Simulation summary

r2SCAN gives GaAl₃As₃Sb in Cm an E_f of -0.49 eV per atom. PBEsol gives NaAlTe₂ in P3̄m1 an E_f of -0.62 eV per atom. MS2 gives Ga₃Al₃As₄Sb₂ in Cm (remark: doubtful: it includes the strain energy of another functional's geometry) an E_f of -0.33 eV per atom. HSE06 predicts that InGeGaTe₃ in I4mm has an E_f of -0.19 eV per atom. LDA predicts that In₂P₂S₂Te₃Se₃ in P1 (remark: doubtful: it includes the strain energy of another functional's geometry) has an E_f of -0.14 eV per atom. HSE06 gives RuIrGe₂ in P4/mmm an E_f of -0.19 eV per atom. r2SCAN+SOC predicts that Ba₂LaS₃ in P3̄m1 has an E_f of -2.42 eV per atom. PBEsol gives TaPdCu in P6̄m2 an E_f of -0.19 eV per atom. r2SCAN gives RuAg₄ in R3̄m an E_f of 0.24 eV per atom. r2SCAN gives GdCuMnGe₂ in I4̄m2 an E_f of -0.56 eV per atom. SCAN+rVV10 predicts that Li₂ScO₆Cl in R3̄ has an E_f of -1.38 eV per atom. WC predicts that PtSb2 in Fm-3m has an E_f of -0.27 eV per atom. Experiment gives PtSb2 (Pa-3) a formation enthalpy of -161 kJ/mol (at 298 K, by direct synthesis calorimetry). PET-OMAD-S (machine-learned potential) predicts that Rb₂Na₂SeTe in P4mm has an E_f of -1.03 eV per atom. AM05 predicts that IrPtCuAl in Pmmm has an E_f of -0.51 eV per atom. r2SCAN+SOC gives ordered W₀.₅Mo₀.₅C in P6̄ an E_f of 0.07 eV per atom. PET-OMAD-S (machine-learned potential) predicts that BaMg₂AgSi in I4mm has an E_f of -0.28 eV per atom. LDA predicts that SrAuZn₂Ga in Imm2 has an E_f of -0.41 eV per atom. PET-OMat-S (machine-learned potential) gives Mn2FeCoAl8 in I4/mmm an E_f of -0.32 eV per atom. PET-MAD-S 1.6 (machine-learned potential) predicts that vacancy-ordered double perovskite Rb2TiCl6 in Fm-3m has an E_f of -2.13 eV per atom. Experiment gives it a formation enthalpy of -1767 kJ/mol. PBEsol predicts that KSbS in P2₁/m has an E_f of -0.63 eV per atom. PET-OMat-S (machine-learned potential) predicts that Hf₂Ta₂Al₃ in P6/mmm has an E_f of -0.21 eV per atom. HSE06 predicts that ordered ZnS₀.₅Se₀.₅ in I4̄2d has an E_f of -0.92 eV per atom. r2SCAN gives Ag2HgGeSe4 in I-42m an E_f of -0.25 eV per atom. r2SCAN+rVV10 gives Sc₂InN₃ in P2₁/m (remark: doubtful: it includes the strain energy of another functional's geometry) an E_f of -1.51 eV per atom.